Simulation summary

| Crystal | Space group | Theory | Result | measured |
|---|---|---|---|---|
| RbAgTe | P63/mmc | HSE06 hybrid DFT | calculated minimum direct band gap 1.39 eV | - |
| molybdenum oxide tetrafluoride (MoOF4) | I4, no. 79 | HSE06 hybrid DFT | calculated minimum direct band gap 5.62 eV | - |
| LiSrSb | Pnma | HSE06 hybrid DFT | calculated minimum direct band gap 1.18 eV | - |
| Mo2Hg2O7 | P-1, no. 2 | HSE06 hybrid DFT | calculated minimum direct band gap 3.67 eV | - |
| LiCuF4 | Cmmm | HSE06 hybrid DFT | calculated minimum direct band gap 3.39 eV; mass per unit volume 3.77 g cm⁻³ | - |
| AlICl4 | C2/c | HSE06 hybrid DFT | calculated minimum direct band gap 2.73 eV | - |
| Cu2LiNaTe2 | P21/m, no. 11 | HSE06 hybrid DFT | calculated minimum direct band gap 1.87 eV; mass per unit volume 5.50 g cm⁻³; decomposition energy ΔEd (compound minus competing phases) 33 meV per atom | - |
| MnCoO3 | R-3, no. 148 | r2SCAN+U | calculated minimum direct band gap 1.54 eV | - |
| NbSeCl | R3m, no. 160 | HSE06 hybrid DFT | calculated minimum direct band gap 1.90 eV | - |
| HgGa2Te4 | Pc | HSE06 hybrid DFT | calculated minimum direct band gap 1.56 eV | - |
| BPO4 | Pa-3 | HSE06 hybrid DFT | calculated minimum direct band gap 9.20 eV | - |
| KB5C | P4mm | r2SCAN meta-GGA | calculated minimum direct band gap 1.17 eV | - |
| calcium dichloride (CaCl2) | I-42d, no. 122 | HSE06 hybrid DFT | calculated minimum direct band gap 6.48 eV; mass per unit volume 1.61 g cm⁻³ | CaCl2 (Pnnm): band gap = 10.5 eV (single crystal, XPS and quantum yield), density = 2147 kg/m³ |
| HfSrBaGeO6 | F-43m, no. 216 | HSE06 hybrid DFT | calculated minimum direct band gap 6.25 eV; mass per unit volume 7.50 g cm⁻³; decomposition energy ΔEd (compound minus competing phases) 61 meV per atom | - |
| Li2BeCl4 | I-4 | HSE06 hybrid DFT | calculated minimum direct band gap 7.58 eV | - |
| KVO3 | P4mm | HSE06 hybrid DFT | calculated minimum direct band gap 2.20 eV | KVO3 (Pbcm): band gap = 3.1 eV (powder, 295 K, diffuse reflectance) |
| 1T-tin(IV) selenide | - | HSE06 hybrid DFT | calculated minimum direct band gap 1.85 eV | smallest direct gap = 1.62 eV (CdI2 type (C6), direct transition, optical absorption) |
| iodine trioxide (IO3) | R-3, no. 148 | HSE06 hybrid DFT | calculated minimum direct band gap 2.16 eV | - |
| BSeBr | Cc, no. 9 | HSE06 hybrid DFT | calculated minimum direct band gap 2.84 eV | - |
| zinc dibromide (ZnBr2) | P41212, no. 92 | r2SCAN meta-GGA | calculated minimum direct band gap 3.82 eV | - |
| gamma′-gallium(II) selenide | R-3m, no. 166 | optB88-vdW | calculated minimum direct band gap 0.45 eV | GaSe (2H epsilon layered hexagonal, P-6m2): smallest direct gap = 2.02 eV (300 K, optical absorption) |
| AlLuF6 | R-3, no. 148 | HSE06 hybrid DFT | calculated minimum direct band gap 9.80 eV | - |
| Sr3In2P4 | Pnnm | HSE06 hybrid DFT | calculated minimum direct band gap 1.33 eV | - |
| bismuth orthoborate (BiBO3) | R3, no. 146 | HSE06 hybrid DFT | calculated minimum direct band gap 5.20 eV; mass per unit volume 6.48 g cm⁻³; decomposition energy ΔEd (compound minus competing phases) 41 meV per atom | - |